Simulation summary

We ran PET-OMAD-S (machine-learned potential) on Cd4Se2STe (Pmm2) (+1.5% uniaxial strain parallel to [100]) and found that its E_strained − E_unstrained is 0.911 meV per atom and its uniaxial stress (+ tensile, − compressive) is 0.671 GPa. We ran HSEsol on Sc3AlN4 (R-3m) and found that its calculated bandgap is 1.17 eV. When In3Al4P3As4 (R3m) (+0.8% uniaxial strain parallel to [0001]) is calculated with PET-OMat-S (machine-learned potential), the cell volume per atom is 24.8 Å^3/atom. When Ca2ZnO3 (Immm) is calculated with MACE-MPA-0 (machine-learned potential), the enthalpy of formation is -2.50 eV per atom. We ran TPSS on rock-salt hafnium nitride ((001) biaxial strain, ε = -2.4%) and found that its N(E) within ~0.2 eV of EF is 0.286 states/eV per atom and its ⟨vF⟩ is 11.22 10⁵ m/s. When layered hexagonal aluminum nitride (P63/mmc) (+2.4% [0001] uniaxial strain, lateral dimensions fixed) is calculated with SCAN, the calculated direct band gap is 3.583 eV. In the lab, AlN (F-43m) shows a smallest direct gap of 5.93 eV (film, spectroscopic ellipsometry). We ran GGA-PBEsol on wurtzite lithium iodide and found that its lattice parameter a is 4.496 Å, its c-axis length is 7.266 Å, its theoretical density is 3.495 g/cm3 and its average nearest-neighbour interatomic distance is 2.743 Å. Measurements on LiI (Fm-3m) find a density of 4.1 g/cm³. Measurements on LiI (P63mc) find a = 4.514, c = 7.311 Å (film, X-ray diffraction). We ran GW (G0W0@PBE) on Al2AsSb (P3m1) ((0001) biaxial strain, ε = -2%) and found that its calculated direct band gap is 1.009 eV.